1T-tantalum ditelluride in P-3m1; r2SCAN+SOC; calculated band gap 0.00 eV [lab value: TaTe2 (C2/m): band gap = 0 eV (metallic, no gap)]
ordered Sc2Cd0.5Zn0.5Cu in R-3m, -0.75% biaxial strain in the (0001) plane; GGA-PBEsol; calculated band gap 0.00 eV